- trigonal Br2 Cl1 Rb3 [P-3m1], using the Cs3ClBr2 cell parameters: MACE-MPA-0+D3(BJ) (machine-learned potential) VRH shear modulus G 5.21 GPa, Hill Young's modulus EH 12.39 GPa, c11 13.51 GPa, c12 3.24 GPa, c13 3.21 GPa, c33 13.16 GPa
- RuCu4Ag4 [I4/mmm]: r2SCAN meta-GGA density 10.04 g/cm^3, ⟨dNN⟩ 2.607 Å, a-axis length 8.043 Å, c-axis lattice parameter 4.024 Å, mean distance d_avg of the 12 nearest atoms from the Ru site 2.780 Å
- NbZrB2 [Amm2]: MACE-MPA-0 (machine-learned potential) formation energy per atom -0.73 eV per atom
- tetragonal Fe5 Ta4 Zr1 [P4/mmm], 6 GPa: DFT (PBEsol) c13 188.8 GPa, c33 352.4 GPa, c44 65.13 GPa, largest atomic spin magnetic moment 1.020 Bohr magnetons, isotropic Poisson ratio (VRH) 0.363, polycrystalline longitudinal elastic wave velocity vl 5.112 km/s
- orthorhombic Mo1 Nb1 Re1 Se8 W1 [Pmm2], -0.75% isotropic strain within the (010) plane: r2SCAN meta-GGA density of states N(E) averaged over approximately EF ± 0.4 eV 0.407 states/eV per atom
- tetragonal ordered BaIn2.5Al1.5 [P-4m2], 0.5 GPa: r2SCAN meta-GGA change in cell volume -1.129 %
- C18H16N2O4 [P-1], at 4.5 GPa: r²SCAN+D3(BJ)-ATM average electron effective mass 2.40 m_0
- triclinic C2H7N3S2 [P-1], 3 GPa: r²SCAN+D3(BJ) density 1.882 g/cm^3, ⟨dNN⟩ 1.189 Å, shortest bond length from N to its first coordination sphere 1.027 Å, maximum distance from N to its first-shell neighbors 1.442 Å, change in cell volume -9.979 %
- rhombohedral Al2 Au2 Cd2 Sr1 [R-3m]: PET-OMat-S (machine-learned potential) VRH shear modulus G 20.88 GPa, Hill Young's modulus EH 55.72 GPa, c11 101.7 GPa, c12 61.73 GPa, c13 36.74 GPa, c33 61.81 GPa
- rhombohedral ordered Ge1.5Si1.5N4 [R3]: r2SCAN meta-GGA density 4.724 g/cm^3, ⟨dNN⟩ 1.761 Å, a-axis length 9.366 Å, c-axis lattice parameter 5.749 Å, mean distance d_avg of the 4 nearest atoms from the Ge site 1.833 Å
- tetragonal Ag1 Li2 P1 Se4 [I-42m]: SCAN0 theoretical band gap Eg 3.35 eV
- tetragonal Al1 Nb1 Ru2 [P4/mmm], -1.5% (100) biaxial strain, out-of-plane dimension fixed: DFT (PBEsol) density of states N(E) averaged over approximately EF ± 0.2 eV 0.308 states/eV per atom, ⟨vF⟩ 4.615 10⁵ m/s, energy relative to the unstrained structure 12.58 meV/atom, avg. in-plane stress (+ = tension) -9.091 GPa
- tetragonal Co1 Ni3 Pt4 [I4/mmm]: TPSS average volume per atom 13.1 Å³/atom
- orthorhombic Hf3 Rh1 [Cmcm]: r2SCAN meta-GGA density 13.37 g/cm^3, ⟨dNN⟩ 2.770 Å, a-axis length 7.358 Å, cell length b 10.08 Å, c-axis lattice parameter 4.277 Å, mean distance d_avg of the 14 nearest atoms from the Hf site 3.188 Å
- tetragonal Hf1 N1 W2 [P4/nmm]: HSE12s+SOC average volume per atom 13.8 Å³/atom
- orthorhombic indium sesquitelluride (In2Te3) [Cmc2_1]: HSE06+D3 maximum distance from Te to its first-shell neighbors 3.066 Å
- orthorhombic Co1 Ge2 Ni1 Ti2 [Pmc2_1], using the Ti2CoIrGe2 cell parameters: r2SCAN meta-GGA density of states N(E) averaged over approximately EF ± 0.4 eV 0.736 states/eV per atom, VRH shear modulus G 74.83 GPa, Hill Young's modulus EH 189.1 GPa, isotropic Poisson ratio (VRH) 0.264, polycrystalline longitudinal elastic wave velocity vl 5.817 km/s, aggregate shear-wave velocity VS 3.297 km/s
- orthorhombic Cd1 Cu2 O4 Sn1 [Imm2]: r2SCAN meta-GGA (remark: not the ground state) formation energy per atom -0.86 eV per atom
- tetragonal Cd2 Pb3 S5 [I4/mmm], +0.75% isotropic strain within the (100) plane: HSE06 hybrid DFT theoretical band gap Eg 1.12 eV
- Ti6Al2O [P-3m1], at 9 GPa: MACE-MPA-0 (machine-learned potential) average volume per atom 14.3 Å³/atom
- rhombohedral Ag6 As1 O8 P1 [R3], -1.5% isotropic strain within the (10-10) plane: evGW0@r²SCAN theoretical Eg (direct) 2.005 eV
- triclinic C20H14F4O4 [P-1], 1 GPa: CHGNet 0.3.0+D3(BJ) (machine-learned potential) average volume per atom 8.9 Å³/atom [measured: C20H14F4O4 (P-1) at ambient pressure: volume 10.56 Å³/atom (203 K, diffraction)]
- tetragonal Ga1 Ni3 [I4/mmm]: OFR2 average volume per atom 11.0 Å³/atom
- triclinic C30H20 [P-1], 1 GPa: HSE06+D3 maximum distance from H to its first-shell neighbors 1.084 Å, change in cell volume -7.394 %
- tetragonal Cr1 Re4 Si3 [I4/mcm]: SG4 density of states N(E) averaged over approximately EF ± 0.4 eV 0.784 states/eV per atom
- hexagonal Hf6 Sb2 V1 [P-62m]: MACE-MPA-0 (machine-learned potential) formation energy per atom -0.33 eV per atom
- orthorhombic Ge3 Zr1 [Cmcm]: AM05 (remark: doubtful: it includes the strain energy of another functional's geometry) formation energy per atom -0.46 eV per atom
- tetragonal Mn4 Mo5 Ta1 [P4/mmm]: DFT-LDA net magnetization 0.41 Bohr magnetons per atom
- orthorhombic Ag1 Al2 Cu2 Pt3 [Pmmm]: MACE-MPA-0 (machine-learned potential) lowest optical phonon frequency at Γ (imaginary shown as negative) 61.86 cm⁻¹
- tetragonal Au4 Mn1 Te4 [I-42m]: HSE06 hybrid DFT net magnetization 0.46 Bohr magnetons per atom
- Ga3In4As4Sb3 [R3m], -1% biaxial strain in the (0001) plane: DFT (PBEsol) average volume per atom 28.0 Å³/atom
- monoclinic Ag1 Cd2 Sb1 Se4 [Cm]: HSE06 hybrid DFT theoretical Eg (direct) 1.721 eV